| formula | space group | system | method | result | experiment |
|---|---|---|---|---|---|
| MgFe2O4 | Imma | - | r2SCAN+D4 | ΔEf -2.12 eV atom⁻¹ | MgFe2O4 (Fd-3m): formation enthalpy -349.9 kcal/mol (298 K) |
| L21 Co2TiSi | - | - | RPBE | m_spin(Co) 1.05 Bohr magnetons; m_spin(Ti) 0.03 Bohr magnetons | - |
| copper indium telluride (CuInTe2) | I-42d, no. 122 | - | HSE06, corrected for spin-orbit coupling | calculated minimum direct energy gap 0.78 eV | band gap 0.97 eV (chalcopyrite, single crystal, 1.1e+17 carriers per cm³, 300 K, n-type, annealed in In, optical absorption) |
| rock-salt EuSe | Fm-3m | on the r2SCAN+rVV10 structure | HISS | calculated E_gap 1.06 eV | optical gap 1.78 eV (rock-salt, 300 K) |
| A15 Ti3Ir | Pm-3n | - | BLYP | ΔEf -0.62 eV atom⁻¹ | - |
| rutile osmium dioxide | - | - | PBE0 | a-axis lattice constant 4.502 Å; cell parameter along the c axis 3.173 Å | a = 4.51, c = 3.19 Å (tetragonal) |
| Tl2S | R3 | - | DFT-PBE | ΔEf -0.35 eV atom⁻¹ | Tl2S (R-3): formation enthalpy -97.1 kJ/mol, or -0.335 eV/atom (298 K) |
| HfRh3 | Pm-3m, no. 221 | - | LAK | mean atomic volume 15.7 Å3/atom | volume 14.96 Å³/atom (diffraction) |